Calculated properties

With rev-vdW-DF2, we obtain for ordered Sn0.5Ge0.5Se0.5Te0.5 (Pmn2_1, no. 31) (under biaxial strain of +1.5% in the (010) plane) a lattice constant a of 4.265 Å, a lattice constant b of 11.74 Å, a lattice constant c of 4.538 Å, a density of 5.814 g/cm³, a mean distance to the nearest neighbour of 2.764 Å and a shortest distance from Sn to its first shell of neighbours of 2.760 Å. With DFT (PBE), we obtain for LiBeAs (lithium beryllium arsenide) (P4/nmm, no. 129) a lattice constant a of 3.748 Å, a lattice constant c of 6.199 Å, a density of 3.466 g/cm³, a mean distance to the nearest neighbour of 2.444 Å, a shortest distance from Li to its first shell of neighbours of 2.664 Å and a longest distance from Li to its first shell of neighbours of 2.848 Å. Experimentally, LiBeAs (P4/nmm) has a = 3.749, c = 6.219 Å (X-ray diffraction) and a density of 3.41 g/cm³ (ZrSiS type, single crystal). With DFT (PBEsol), we obtain for TaNb2VO10 (tantalum niobium vanadium oxide) (Pm, no. 6) (at p = 12 GPa) a lattice constant a of 3.832 Å, a lattice constant b of 3.699 Å, a lattice constant c of 12.43 Å, a density of 5.444 g/cm³, a mean distance to the nearest neighbour of 1.814 Å and a shortest distance from O to its first shell of neighbours of 1.605 Å. Calculations on Cu2O (Pn-3m) (+2% uniaxial strain along [111]) with DFT (PBEsol) yield a lattice constant a of 4.233 Å, a density of 6.269 g/cm³, a mean distance to the nearest neighbour of 1.833 Å, a shortest distance from O to its first shell of neighbours of 1.833 Å, a longest distance from O to its first shell of neighbours of 1.835 Å and a mean transverse strain of -0.980 %. Experimentally, unstrained Cu2O (cubic, Pn-3m) has a density of 6 g/cm³. Experimentally, unstrained Cu2O (cuprite, Pn-3m) has a = 4.27 Å. Calculations on PbCdS2 (lead cadmium sulfide) (Cm, no. 8) (-2.25% axial strain in the [001] direction) with DFT (PBE) yield a lattice constant a of 21.19 Å, a lattice constant b of 4.101 Å, a lattice constant c of 6.889 Å, a density of 6.744 g/cm³, a mean distance to the nearest neighbour of 2.789 Å and a shortest distance from Pb to its first shell of neighbours of 2.901 Å. With DFT (r2SCAN), we obtain for cadmium diphosphide (CdP2) (I4_122, no. 98) a lattice constant a of 7.750 Å, a lattice constant c of 4.480 Å, a density of 4.303 g/cm³, a mean distance to the nearest neighbour of 2.344 Å, a shortest distance from Cd to its first shell of neighbours of 2.634 Å and a longest distance from Cd to its first shell of neighbours of 2.634 Å. In the lab, CdP2 (I4122) shows a = 7.683, c = 4.46 Å (X-ray diffraction). In the lab, CdP2 (α, Pna21) shows a density of 4.19 g/cm³ (single crystal, directly measured density). With DFT (PBE), we obtain for intermetallic NiCu2 (I4/mmm, no. 139) (under biaxial strain of +1.6% in the (001) plane) a lattice constant a of 2.579 Å, a lattice constant c of 10.49 Å, a density of 8.843 g/cm³, a mean distance to the nearest neighbour of 2.509 Å, a shortest distance from Ni to its first shell of neighbours of 2.509 Å and a longest distance from Ni to its first shell of neighbours of 2.579 Å. Calculations on ordered Ga0.5Al0.5NO4 (C2, no. 5) (under biaxial strain of -0.8% in the (001) plane) with DFT (PBE) yield a lattice constant a of 6.184 Å, a lattice constant b of 6.404 Å, a lattice constant c of 6.660 Å, a density of 3.182 g/cm³, a mean distance to the nearest neighbour of 1.457 Å and a shortest distance from Ga to its first shell of neighbours of 1.871 Å. With DFT (PBE), we obtain for PdNiSi2 (palladium nickel silicide) (P2_1/m, no. 11) (under biaxial strain of +1% in the (001) plane) a lattice constant a of 5.473 Å, a lattice constant b of 3.447 Å, a lattice constant c of 5.862 Å, a density of 6.647 g/cm³, a mean distance to the nearest neighbour of 2.354 Å and a shortest distance from Pd to its first shell of neighbours of 2.452 Å. With DFT (PBEsol), we obtain for ordered AlP0.5As0.5 (R3m, no. 160) (+1% axial strain in the [0001] direction) a lattice constant a of 3.932 Å, a lattice constant c of 19.49 Å, a density of 3.052 g/cm³, a mean distance to the nearest neighbour of 2.398 Å, a shortest distance from Al to its first shell of neighbours of 2.381 Å and a longest distance from Al to its first shell of neighbours of 2.468 Å. Calculations on Dy2Ti3Ni9As7 (dysprosium titanium nickel arsenide) (P-6, no. 174) with DFT (PBE) yield a lattice constant a of 9.582 Å and a lattice constant c of 3.811 Å. With DFT (PBEsol), we obtain for cadmium metastannate (CdSnO3) (Pca2_1, no. 29) a lattice constant a of 5.410 Å, a lattice constant b of 8.369 Å, a lattice constant c of 5.500 Å, a density of 7.446 g/cm³ and a mean distance to the nearest neighbour of 2.102 Å. As measured, CdSnO3 (perovskite type, Pnma) has a density of 7.615 g/cm³ (X-ray cell volume).